Simulation summary

Formula; Space group; Case; Theory; Remark; Result; lab value
MoTiZr₂Si₈; P2; +2% strain along [100], no Poisson relaxation; PET-OMat-S (machine-learned potential); -; "strain-induced change in total energy 4.867 meV per atom; uniaxial stress (+ tensile, − compressive) 5.019 GPa"; -
PdMgTe₄; P2₁/c; -; GGA-PBEsol; -; calculated energy band gap 0.00 eV; -
GaIn₄AsSb₄; R3̄m; under 0.5 GPa pressure; r²SCAN; -; N(E) within ~0.2 eV of E_F 0.579 states/eV per atom; -
CdBa₂HgO₄; P4/mmm; -; GGA-PBEsol; -; "calculated density 6.612 g/cm3; average nearest-neighbor distance 2.235 Å; lattice constant a 4.239 Å; c-axis length 9.108 Å; mean bond length between the Cd site and its 4 nearest neighbours 2.119 Å"; -
ordered Hf₀.₇₅Zr₀.₂₅O₂; I4̄2m; -; r2SCAN+SOC; -; calculated energy band gap 5.04 eV; -
MnAgF₃; Pm3̄m; -; GGA-PBEsol; not the ground state; volume per atom 13.5 Å^3/atom; -
ordered NbW₀.₇₅Mo₀.₂₅; Pm; -; GGA-PBE; -; volume per atom 16.9 Å^3/atom; -
Ca₃AsTaO₇; I4mm; -; DFT-LDA; -; N(E) within ~0.4 eV of E_F 0.053 states/eV per atom; -
TiZn₂GeO₆; R3; -; MACE-MPA-0+D3(BJ) (machine-learned potential); -; lowest optical phonon frequency at Γ (imaginary shown as negative) 131.8 cm⁻¹; -
GaBNAs; P6̄m2; +2% strain along [112̄0], no Poisson relaxation; PBE+D3(BJ); -; "average nearest-neighbor distance 1.914 Å; shortest B–neighbor distance in the first coordination shell 1.913 Å; maximum first-shell bond length around boron 1.925 Å"; -
AlGaIn₂Sb₄; P4̄m2; +1% strain applied along the [001] axis; MACE-MPA-0 (machine-learned potential); -; volume per atom 32.9 Å^3/atom; -
PbSe; I4/mmm; -; DFT-LDA; -; volume per atom 27.1 Å^3/atom; PbSe (Fm-3m): volume 28.67 Å³/atom (298 K, diffraction)
CoNiSi4; P4/nmm; -; r²SCAN; -; N(E) within ~0.4 eV of E_F 0.182 states/eV per atom; -
Heusler Co₂MnSi; Fm3̄m; -; DFT-LDA; -; "N(E) within ~0.2 eV of E_F 0.345 states/eV per atom; mean Fermi velocity ⟨v_F⟩ 4.618 10⁵ m/s; spin polarization near E_F 65.35 %; maximum local spin moment 2.752 μB"; ordered moment 3.57 μB (Heusler, for Mn)
Co4InAl; P-6m2; -; PET-OMat-S (machine-learned potential); -; bulk elastic modulus 147 GPa; -
MoCrSi2; P21; -2.4% biaxial strain in the (001) plane; GGA-PBEsol; -; "N(E) within ~0.2 eV of E_F 0.887 states/eV per atom; strain-induced change in total energy 20.53 meV per atom; mean in-plane stress σ_∥ (positive = tensile) -10.79 GPa"; -